Calculated properties

Q: What does PBEsol give for CdInGaSe2Te2 (C2)?
A: The calculated widest gap near the Fermi level is 0.891 eV and the calculated gap between filled and empty levels is 0.891 eV.

Q: What does PET-OMAD-S (machine-learned potential) give for PdAuSn8 (P2/c)?
A: The volume is 24.1 Å³ per atom.

Task: estimate the PBEsol result for a (010)-oriented surface of K2SrZn2S4 (C2/m) (film 6.0 angstroms in thickness).
Answer: calculated band gap 1.85 eV

Q: What does HSE06 give for Si incorporated on the Ga sublattice (site 1 of 2) in ZnGa4GeN6 (Cm) (1 in every 12 substituted)?
A: The calculated widest gap near the Fermi level is 2.403 eV and the calculated gap between filled and empty levels is 0.000 eV.

Task: estimate the r2SCAN result for Cu incorporated on the Al sublattice in γ′-Ni3Al (1 in every 8 substituted).
Answer: lattice constant a 3.524 Å, mean distance from the doped site to its 12 nearest neighbours 2.487 Å and change in volume per atom -0.195 %

Task: estimate the r2SCAN result for a (100)-oriented surface of Hf2PdSi2 (Immm) (film 5.7 angstroms in thickness).
Answer: surface energy 2.28 J/m²

Q: What does PBEsol+DMFT give for a neutral Pt vacancy (site 1 of 3) in V2Pt3Se5Te5 (P1) (30-atom cell)?
A: The largest lasting moment of a d shell in the paramagnet is 1.373 μB and the largest instantaneous moment of a d shell is 2.137 μB.

Q: What does WC give for S incorporated on the N sublattice (site 8 of 8) in Sc5In3N8 (P4mm) (with 12.5% sulfur)?
A: The calculated gap between filled and empty levels is 0.000 eV.

Q: What does r2SCAN+SOC give for Nb incorporated on the Zr sublattice in HfZrMoZn (P4mm) (1 in every 8 substituted)?
A: The density of states within about 0.4 eV of the Fermi level is 0.803 states/eV per atom.

Q: What does r2SCAN give for TiNb2Mo3 (P4/mmm)?
A: The density of states within about 0.2 eV of the Fermi level is 1.090 states/eV per atom.

Task: estimate the AM05 result for La2Pd5Pt3Al6 (Pm).
Answer: density of states within about 0.4 eV of the Fermi level 0.481 states/eV per atom

Q: What does HSE06+D3 give for Sr2SnI6 (C2/m)?
A: The mean electron mass is 0.66 electron masses.

Q: What does GFN1-xTB (tight binding) give for a neutral missing C atom in Si4CGe3 (P-4m2) (64-atom supercell)?
A: The density of states within about 0.4 eV of the Fermi level is 0.163 states/eV per atom.

Task: estimate the r2SCAN+SOC result for the (0001) surface of TiTa6Nb2 (P-3m1) (17.0 Å film) (remark: doubtful: it includes the strain energy of another functional's geometry).
Answer: surface energy 2.77 J/m²

Q: What does LDA give for RbMgIrCl6 (P312) (remark: doubtful)?
A: The hole mass (harmonic mean over directions) is 3.334 m_e.

Task: estimate the r2SCAN result for MgNb2Ir3 (P4/mmm).
Answer: density of states within about 0.4 eV of the Fermi level 0.704 states/eV per atom

Task: estimate the PET-OMat-S+D3(BJ) (machine-learned potential) result for BaZnCl4 (Pbcn).
Answer: volume 28.4 Å³ per atom
In experiments on it, the volume is 28.37 Å³/atom (diffraction).

Task: estimate the HSE06 result for MgGa5AlN2P5 (P1) (dopant pair: middle).
Answer: calculated gap between filled and empty levels 0.000 eV

Q: What does HSE06 give for the (110) surface of Cu7Al3 (C2/m) (10.7 Å film)?
A: The density of states within about 0.2 eV of the Fermi level is 0.261 states/eV per atom.

Q: What does PBEsol+SOC give for a (10-10)-oriented surface of Ta2VFe3 (P63/mmc) (film 4.2 angstroms in thickness) (remark: doubtful)?
A: The calculated band gap is 0.00 eV.

Q: What does vdW-DF give for Sn2Ge6SeTe7 (P1)?
A: The calculated widest gap near the Fermi level is 0.519 eV and the calculated gap between filled and empty levels is 0.519 eV.

Task: estimate the HSE06 result for elpasolite Cs2NaTbCl6.
Answer: calculated gap between filled and empty levels 6.352 eV and largest spin moment on one atom 5.963 μB

Task: estimate the r2SCAN result for a neutral missing Au atom (site 3 of 5) in Au5Ag (Amm2) (Ag-rich limit, 36-atom supercell).
Answer: defect formation energy 0.60 eV

Q: What does r2SCAN give for the (100) surface of AlBiO4 (Cmmm) (9.7 Å film)?
A: The mean distance to the nearest neighbour is 1.934 Å, the distance between the film's outermost nuclei is 8.772 Å and the shortest distance between two atoms is 1.839 Å.